Simulation summary

DFT-r2SCAN run on Mo5P6 (space group P-62m, No. 189) finished: incompressibility = 181 GPa
a Pourbaix diagram (r2SCAN, with tabulated energies of ions and oxides) run on NaTaS2 (space group P63/mmc), pH: 7 finished: Pourbaix decomposition energy at pH 7 and 0 V = 0.54 eV atom⁻¹, mole fraction of constituent elements other than O and H leached or evolved as gas at 0 V, pH 7 = 75 %, PBR based on oxygen-containing solid products (pH 7, 0 V) = 0.6